First-principles data

| compound | symmetry | case | theory | remark | result | observed |
|---|---|---|---|---|---|---|
| GeP (germanium phosphide) | - | 2D slab, -0.5% in-plane biaxial strain | DFT (PBEsol) | - | VBM depth below vacuum 5.61 eV | - |
| Al3AsSb2 | P3m1 | +3% shear strain between [0001] and [1-100] | DFT (PBEsol) | without LO-TO splitting | highest optical phonon frequency at Γ 353 cm-1 | - |
| InSc3Al2N6 | P3m1 | - | DFT (PBEsol) | - | V/N 13.1 Å³/atom | - |
| Ta2CN | P3m1 | -1% equibiaxial strain in (0001) | r2SCAN meta-GGA | - | length of lattice vector a 3.219 angstrom; c-axis length 5.940 angstrom; crystallographic density Dx 12.08 g/cc; mean nearest-neighbour distance 2.036 angstrom; shortest C–neighbor distance in the first coordination shell 2.040 angstrom; maximum distance from C to its first-shell neighbors 2.067 angstrom | - |
| La2FeAlO6 | Fm-3m | - | RPBE | - | density of states within about 0.2 eV of the Fermi energy 0.462 states/eV per atom; spin polarization near the Fermi level -100 %; largest on-site spin moment 0.870 Bohr magnetons | - |
| beta-TaNO | - | -3.6% axial strain along [001] at fixed cross-section | DFT (PBE) | - | mean nearest-neighbour distance 2.027 angstrom; shortest N–neighbor distance in the first coordination shell 2.045 angstrom; maximum distance from N to its first-shell neighbors 2.124 angstrom | - |
| TaNbN2 | P-6 | - | DFT (PBE) | - | density of states within about 0.4 eV of the Fermi energy 0.134 states/eV per atom; Voigt–Reuss–Hill shear modulus 175.2 GPa; VRH Young's modulus 438.4 GPa; elastic modulus C11 505.8 GPa; elastic modulus C12 206.0 GPa; elastic modulus C13 148.5 GPa | - |
| Si2N2O (disilicon dinitride oxide) | Cmc2_1 | - | HSE06@PBE | - | computed minimum direct energy gap 6.398 eV | - |
| Ga2SeS | P3m1 | - | r²SCAN+D3(BJ) | doubtful | me* 0.59 m_e | - |
| In2PAs | P3m1 | P3m1-type order, 17% pairs of dissimilar atoms | DFT (PBE) | doubtful: it includes the strain energy of another functional's geometry | formation energy per atom -0.21 eV/atom | - |
| AgIn4 | I4/mmm | - | DFT (PBE) | - | V/N 25.0 Å³/atom | - |
| berlinite (aluminum phosphate) | - | -1.6% equibiaxial strain in (11-20) | r2SCAN meta-GGA | doubtful | mean nearest-neighbour distance 1.559 angstrom; ε⊥ (normal to the (11-20) plane) 0.665 % | - |
| alpha-beryllium chloride | - | +1% equibiaxial strain in (100) | r²SCAN+D3(BJ) | without LO-TO splitting | highest optical phonon frequency at Γ 689 cm-1 | - |
| Sb2SeTe2 | C2/m | +0.5% equibiaxial strain in (001) | HSE03 | - | computed minimum direct energy gap 0.216 eV | unstrained Sb2SeTe2 (alloy, R-3m): band gap 0.24 eV (300 K, infrared transmission) |
| RuCo3Si8 | R-3m | - | r2SCAN meta-GGA | doubtful: it includes the strain energy of another functional's geometry | formation energy per atom -0.37 eV/atom | - |
| AlInGa6Sb8 | F-43m | - | r2SCAN meta-GGA | - | length of lattice vector a 12.39 angstrom; crystallographic density Dx 5.358 g/cc; mean nearest-neighbour distance 2.671 angstrom; shortest Al–neighbor distance in the first coordination shell 2.688 angstrom; maximum distance from Al to its first-shell neighbors 2.688 angstrom | - |
| CrTi5ZrN7 | I4mm | +3.6% shear deformation between [001] and [100] | DFT (PBEsol) | - | density of states within about 0.4 eV of the Fermi energy 0.415 states/eV per atom; spin polarization near the Fermi level 1.40 %; largest on-site spin moment 1.872 Bohr magnetons; E_strain 5.504 meV atom⁻¹; shear stress component 5.071 GPa | - |
| WC-type vanadium nitride | - | - | DFT (PBEsol) | - | average electron speed at the Fermi level 2.532 10⁵ m/s; Voigt–Reuss–Hill shear modulus 279.8 GPa; VRH Young's modulus 667.7 GPa; elastic modulus C11 668.9 GPa; elastic modulus C12 206.8 GPa; elastic modulus C13 145.7 GPa | VN (NaCl type, Fm-3m): shear modulus 142 GPa; VN (cubic, Fm-3m): Young's modulus 380 GPa (298 K) |
| rock-salt ErSb | Fm-3m | - | revPBE | - | magnetization M 1.32 μB per atom | - |
| Sr2NiWO6 | I4/m | - | BLYP | - | magnetization M 0.20 μB per atom | - |
| TiHf2NbSe8 | Cmm2 | - | optB88-vdW | - | formation energy per atom -1.07 eV/atom | - |
| Cd4SiS6 | Cc | - | GLLB-SC | - | me* 0.23 m_e | - |
| Ta3NiSi4 | Pm | - | MACE-MPA-0 (machine-learned potential) | - | V/N 14.5 Å³/atom | - |
| IrPt2 | Immm | +1% biaxial strain in the (001) plane | DFT (PBE) | - | maximum distance from Ir to its first-shell neighbors 2.827 angstrom; ε⊥ (normal to the (001) plane) -0.893 % | - |